DFT results

tetragonal LaScAl₂O₆ (space group P4/mmm, no. 123) / MACE-MPA-0+D3(BJ) (machine-learned potential) / bulk modulus K 207 GPa
TaNb3C4 (space group C2/m) / MACE-MPA-0 (machine-learned potential) / bulk modulus K 347 GPa
tetragonal YAlAs₂ (space group P4/mmm, no. 123), using the ScAlAs₂ cell parameters / GGA-PBEsol / bulk modulus K 122 GPa
orthorhombic InAl₂As₃ (space group C222, no. 21) / MACE-MPA-0+D3(BJ) (machine-learned potential) / bulk modulus K 76 GPa
tetragonal In₃As₂Sb (space group I4̄m2, no. 119) / GGA-PBEsol / bulk modulus K 52 GPa
MAB phase Mo₂AlB₂ / GGA-PBEsol / bulk modulus K 250 GPa
zinc blende GaAs / optB88-vdW / bulk modulus K 59 GPa; vs measured: bulk modulus 74.8 GPa (single crystal, 300 K, from single-crystal elastic constants)
trigonal ordered SnS₀.₅Se₁.₅ (space group P3m1, no. 156) / PBE+D3(BJ) / bulk modulus K 35 GPa
monoclinic Ti₂NiAl₅ (space group P2, no. 3) / EAM (force field) / bulk modulus K 69 GPa
beta′-ZnAg / GGA-PBEsol / bulk modulus K 116 GPa
hexagonal Au₂AgIn (space group P6̄m2, no. 187) / PET-OMat-S (machine-learned potential) / bulk modulus K 68 GPa
HfTaSi2 (space group P4/mmm) / GGA-PBEsol / bulk modulus K 148 GPa
rutile MnF2 (space group P42/mnm) / GGA-PBE / bulk modulus K 84 GPa; vs measured: bulk modulus 89.44 GPa (rutile, 293 K, adiabatic, Hill average of single-crystal constants, pulse ultrasonic)
α-Al2O3 (space group R-3c) / RPBE / bulk modulus K 222 GPa; vs measured: bulk modulus 257 GPa (corundum)
Sn3C2Ge (space group P3m1) / PET-OMAD-S (machine-learned potential) / bulk modulus K 89 GPa
rhombohedral Al₃Ti₂ (space group R3̄m, no. 166) / GGA-PBE / bulk modulus K 95 GPa
rhombohedral ordered Sn₀.₅Ge₀.₂₅Si₀.₂₅ (space group R3m, no. 160) / GFN1-xTB (tight binding) / bulk modulus K 49 GPa
CoNi3Ge2Si2 (space group Pm) / GGA-PBEsol / bulk modulus K 177 GPa
cubic CaBi₃ (space group Pm3̄m, no. 221) / PET-MAD-S 1.6 (machine-learned potential) / bulk modulus K 49 GPa
rhombohedral In₅Ga₂P₄As₃ (space group R3m, no. 160) / PET-OMat-S (machine-learned potential) / bulk modulus K 56 GPa
B2 RuAl / GGA-PBE / bulk modulus K 204 GPa; vs measured: bulk modulus 208 GPa (polycrystal, experimental column of Table 8)
tetragonal Sr₃ZrOsO₇ (space group I4mm, no. 107) / SevenNet-0 (machine-learned potential) / bulk modulus K 131 GPa
tetragonal ordered GaP₀.₅As₀.₅ (space group P4̄m2, no. 115) / SevenNet-l3i5+D3(BJ) (machine-learned potential) / bulk modulus K 72 GPa
trigonal HgCd₃S₃Se (space group P3m1, no. 156) / GGA-PBE / bulk modulus K 50 GPa
delta-TiN / LDA / bulk modulus K 316 GPa; vs measured: bulk modulus 318 GPa (rock-salt)
cubic Pb₃SnO (space group Pm3̄m, no. 221), using the Ca₃SnO cell parameters / GGA-PBEsol / bulk modulus K 109 GPa
trigonal MgCdZnS₃ (space group P3m1, no. 156) / GGA-PBEsol / bulk modulus K 64 GPa
cubic ordered InSb₀.₇₅P₀.₂₅ (space group P4̄3m, no. 215) / optB88-vdW / bulk modulus K 42 GPa
orthorhombic YGdCuO₄ (space group Cmcm, no. 63) / MACE-MPA-0 (machine-learned potential) / bulk modulus K 151 GPa
SnO (space group Pmn21) / optB88-vdW / bulk modulus K 17 GPa; vs measured: SnO (P4/nmm): bulk modulus 35 GPa (powder, energy-dispersive X-ray diffraction under pressure)
tetragonal Ba₃ZnP₂O (space group P4/mmm, no. 123) / MACE-MPA-0 (machine-learned potential) / bulk modulus K 33 GPa
trigonal NaGe₂ (space group P3̄m1, no. 164) / PET-OMat-S (machine-learned potential) / bulk modulus K 29 GPa